DFT results

Q: What does optB86b-vdW give for NbWTiO₉ (P3m1, No. 156) (on the lattice of NbWIrO9)?
A: The average DOS within approximately ±0.4 eV of the Fermi level is 0.653 states/eV per atom and the maximum local spin moment is 0.000 Bohr magnetons.

Q: What does WC give for Au2Ag2In3Sn5 (Fmm2)?
A: The formation enthalpy is -0.1 eV per atom.

Q: What does PET-OMat-S (machine-learned potential) give for RbTaF₃ (Pm-3m, No. 221)?
A: The c11 is 123.5 GPa, the c12 is 30.61 GPa, the c44 is -3.09 GPa and the highest Γ-point phonon frequency of the simulation cell is 374.6 cm⁻¹.

Q: What does r²SCAN give for FrBe₂BO₃F₂ (R32, No. 155) (remark: without LO-TO splitting)?
A: The highest-frequency Γ mode without LO–TO splitting is 1295 cm⁻¹.

Task: estimate the GGA-PBEsol result for Ta₈CuRuRh₂ (I4/mmm, No. 139) (on the lattice of Zr8CuRuRh2) (remark: without LO-TO splitting).
Answer: highest-frequency Γ mode without LO–TO splitting 138 cm⁻¹

Task: estimate the r2SCAN+D3(BJ) result for SiF4 (I-43m) (remark: doubtful).
Answer: cell parameter a 5.293 angstrom
Measurements on SiF4 (I-43m) find a = 5.41 Å (body-centred cubic, X-ray powder diffraction).

Q: What does HSE give for Sr2CuO3 (Immm)?
A: The average DOS within approximately ±0.2 eV of the Fermi level is 0.087 states/eV per atom.

Task: estimate the GGA-PBEsol result for MgCd₃Hg₂Se₆ (P3m1, No. 156).
Answer: bulk modulus B_0 51 GPa

Task: estimate the GGA-PBEsol result for MgLaIr₂Ge₂ (P-3m1, No. 164).
Answer: c33 165.9 GPa, c44 61.21 GPa, direction-averaged ω_p 4.607 eV, ω_p (basal plane) 4.830 eV, Drude plasma frequency for light polarized along c 4.125 eV and direction-averaged resistivity scaling figure of merit (ρ_0λ) 12.76 10⁻¹⁶ Ω m²

Task: estimate the r²SCAN result for Rb₄HCl₂Br (P2/m, No. 10) (+1% uniaxial strain along [100]).
Answer: E(ε) − E(0) 0.173 meV per atom and uniaxial tensile stress (negative in compression) 0.154 GPa

Q: What does PET-OMAD-S (machine-learned potential) give for InAl₂P₃ (Pmn2₁, No. 31) (remark: without LO-TO splitting)?
A: The highest-frequency Γ mode without LO–TO splitting is 441 cm⁻¹.

Q: What does DFT-LDA give for RuCuIr2 (Fm-3m) (remark: doubtful; without LO-TO splitting)?
A: The highest-frequency Γ mode without LO–TO splitting is 202 cm⁻¹.

Q: What does r2SCAN+rVV10 give for W3Mn (Cmmm)?
A: The average DOS within approximately ±0.2 eV of the Fermi level is 0.612 states/eV per atom, the avg. Fermi velocity v_F is 4.740 10⁵ m/s, the spin polarization P close to the Fermi level is -2.45 % and the maximum local spin moment is 2.826 Bohr magnetons.

Task: estimate the r²SCAN result for Ta₄CuNiAl₄ (Amm2, No. 38).
Answer: density ρ 10.41 g cm⁻³, avg. NN distance r_NN 2.658 angstrom, cell parameter a 4.011 angstrom, b lattice parameter 4.014 angstrom, lattice parameter c 18.90 angstrom and mean distance between the nickel site and the 12 closest atoms 2.676 angstrom

Q: What does DFT-LDA give for MgBeC4 (Cmmm) (remark: doubtful: it includes the strain energy of another functional's geometry)?
A: The formation enthalpy is 0.7 eV per atom.

Task: estimate the HSE result for MgTiN₂ (R-3m, No. 166) (at 4.5 GPa).
Answer: V/N 9 Å³ per atom

Q: What does r²SCAN give for Pb2GeSn (P3m1)?
A: The cell parameter a is 4.614 angstrom, the lattice parameter c is 15.29 angstrom, the density ρ is 7.136 g cm⁻³, the avg. NN distance r_NN is 2.790 angstrom, the shortest Sn–X distance (X in the first shell) is 2.808 angstrom and the d_max from Sn to its first coordination shell is 2.888 angstrom.

Q: What does PET-OMat-S (machine-learned potential) give for LuLiSTe (R-3m, No. 166)?
A: The softest optical mode frequency at q = 0 (negative if unstable) is 52.51 cm⁻¹.

Task: estimate the r²SCAN result for CuIn₂AsSe₂ (I-4m2, No. 119) (+3% biaxial strain in the (001) plane, other dimensions held).
Answer: theoretical band-gap energy 0.0 eV

Q: What does r2SCAN+D3(BJ) give for tetragonal strontium titanium trioxide?
A: The ⟨ε_∞⟩ is 5.648, the zero-frequency electronic refractive index (directional average) is 2.377 and the double refraction (n_e − n_o) is 0.002.
As measured, SrTiO3 (cubic perovskite, Pm-3m) has an electronic permittivity of 5.1 (single crystal, ellipsometry) and a refractive index of 2.38 (at 633 nm, 298 K). As measured, SrTiO3 (phase not stated) has a size of the birefringence of 0.001 (single crystal, 99% 18O-substituted, ferroelectric, approximate low-temperature maximum, zero field, rotating analyzer).

Task: estimate the DFT-LDA result for InBN2 (P-4m2) (at 1.5 GPa).
Answer: theoretical lowest direct bandgap 0.839 eV

Q: What does GGA-PBEsol give for SrBeSbH (P3m1, No. 156) (-1.5% uniaxial strain along [0001])?
A: The softest optical mode frequency at q = 0 (negative if unstable) is 128.9 cm⁻¹.

Task: estimate the PET-OMAD-S+D3(BJ) (machine-learned potential) result for BeCd₃Te₄ (P3m1, No. 156).
Answer: V/N 30 Å³ per atom

Task: estimate the r2SCAN+rVV10 result for ReMo₂S₃Se₂Te (Cm, No. 8).
Answer: average DOS within approximately ±0.4 eV of the Fermi level 0.517 states/eV per atom

Q: What does DFT-LDA give for Cd₂Ge₂AsP₃ (C2, No. 5)?
A: The formation enthalpy is -0.1 eV per atom.

Q: What does HSE06+BSE give for wurtzite magnesium selenide (P6₃mc, No. 186) (+1.5% biaxial strain in the (11-20) plane)?
A: The n(589 nm) with excitonic effects is 2.447.
When unstrained MgSe (rock salt, Fm-3m) is measured, the refractive index is 2.44 (at 589 nm).

Q: What does GGA-PBEsol give for In₂PbICl₅ (P1, No. 1)?
A: The G_VRH is 5.00 GPa, the Young's modulus (Voigt–Reuss–Hill average) is 12.84 GPa, the highest Γ-point phonon frequency of the simulation cell is 256.9 cm⁻¹, the alloy formation enthalpy from the R3 parent compounds In₂PbI₆ and In₂PbCl₆ is 11.13 meV per atom, the Poisson's ratio ν_H in the Hill approximation is 0.283 and the polycrystalline P-wave velocity is 1.912 km s⁻¹.

Q: What does r²SCAN give for Ge₄TeSeS₄ (P1, No. 1) (remark: doubtful)?
A: The hole eff. mass (directional harmonic avg.) is 1.038 mₑ.

Q: What does GGA-PBEsol give for Ba2VO4 (I4/mmm) (+2% biaxial strain in the (100) plane)?
A: The V/N is 15 Å³ per atom.

Q: What does HSE give for Ag₂CdGeSe₄ (I-42m, No. 121) (on the lattice of Ag2CdSnSe4)?
A: The theoretical lowest direct bandgap is 0.754 eV.

Q: What does r2SCAN+SOC give for PtRh₂Ga (Cmmm, No. 65)?
A: The V/N is 14 Å³ per atom.

Q: What does r²SCAN give for Ga₃Al₄P₇ (I-4m2, No. 119) (on the lattice of Ga3Al4As7)?
A: The avg. NN distance r_NN is 2.455 angstrom and the mean distance between the phosphorus site and the 4 closest atoms is 2.457 angstrom.